{"formula": "magnesium metagermanate ilmenite", "xc": "PBEsol", "computed E_gap [eV]": 3.92, "lab value": "MgGeO3 (Pbca): optical gap = 5.68 eV (polycrystal, 295 K, diffuse reflectance)"}
{"formula": "WZ indium phosphide", "xc": "r2SCAN", "computed E_gap [eV]": 1.11, "lab value": "InP (P63mc): band gap = 1.42 eV (nanostructure, 300 K, photoluminescence)"}
{"formula": "TiWHf2Si4", "sg": "Pmm2, no. 25", "xc": "HSE12", "computed E_gap [eV]": 0.00}
{"formula": "SnAg2MgSe4", "sg": "I-42m, no. 121", "case": "(100) biaxial strain, ε∥ = +1%, ε⊥ = 0", "xc": "HSEsol", "computed E_gap [eV]": 0.95}
{"formula": "Nb2Zr", "sg": "Cmcm, no. 63", "xc": "HSE06", "computed E_gap [eV]": 0.00}
{"formula": "NbAlPbSrO6", "sg": "F-43m, no. 216", "xc": "r2SCAN", "computed E_gap [eV]": 3.41}
{"formula": "AuIn3P4", "sg": "I-42m, no. 121", "xc": "r2SCAN+SOC", "computed E_gap [eV]": 0.00}
{"formula": "sodium azide", "sg": "I4/mcm, no. 140", "xc": "DD-RSH-CAM", "computed E_gap [eV]": 7.07}
{"formula": "Sr2ZrNbO6", "sg": "Pm", "case": "on the lattice of Sr2ZrTiO6", "xc": "r2SCAN+rVV10", "computed E_gap [eV]": 0.00}
{"formula": "HgZn2Te3", "sg": "I212121, no. 24", "xc": "LDA", "computed E_gap [eV]": 0.00}
{"formula": "Pd2NiO4", "sg": "Cmmm, no. 65", "xc": "PBEsol+DMFT", "computed E_gap [eV]": 0.00}
{"formula": "Al2PSb", "sg": "Cm, no. 8", "xc": "HISS", "computed E_gap [eV]": 1.66}
{"formula": "CdCs2S2", "sg": "Ibam, no. 72", "xc": "optB86b-vdW", "computed E_gap [eV]": 2.24}
{"formula": "Li3As", "sg": "Fm-3m", "xc": "WC", "computed E_gap [eV]": 1.17}
{"formula": "TlWOBr4", "sg": "C2/m, no. 12", "case": "-0.8% (100) biaxial strain", "xc": "rVV10", "computed E_gap [eV]": 0.00}
{"formula": "titanium tetrafluoride", "sg": "Fdd2, no. 43", "xc": "rSCAN", "computed E_gap [eV]": 5.07}
{"formula": "MgHgSe2", "sg": "Pmn21", "xc": "LDA", "computed E_gap [eV]": 0.41}
{"formula": "Zn3MgS2Se2", "sg": "R3m, no. 160", "xc": "r2SCAN+rVV10", "computed E_gap [eV]": 2.05}
{"formula": "AlNaSe2", "sg": "C2, no. 5", "case": "-2.4% uniaxial deformation along [010]", "xc": "HSE06", "computed E_gap [eV]": 3.67}
{"formula": "ZnNi2In", "sg": "P4/mmm", "xc": "HSE06", "computed E_gap [eV]": 0.00}
{"formula": "HgSb2", "sg": "P-3m1, no. 164", "xc": "AM05", "computed E_gap [eV]": 0.00}
{"formula": "NiZnSb2", "sg": "P-3m1, no. 164", "xc": "HISS", "computed E_gap [eV]": 0.00}
{"formula": "CaAuAg", "sg": "Imma", "xc": "r2SCAN+rVV10", "computed E_gap [eV]": 0.00}
{"formula": "BiInO3", "sg": "Pna21", "case": "+0.5% biaxial strain in the (010) plane", "xc": "rev-vdW-DF2", "computed E_gap [eV]": 3.03}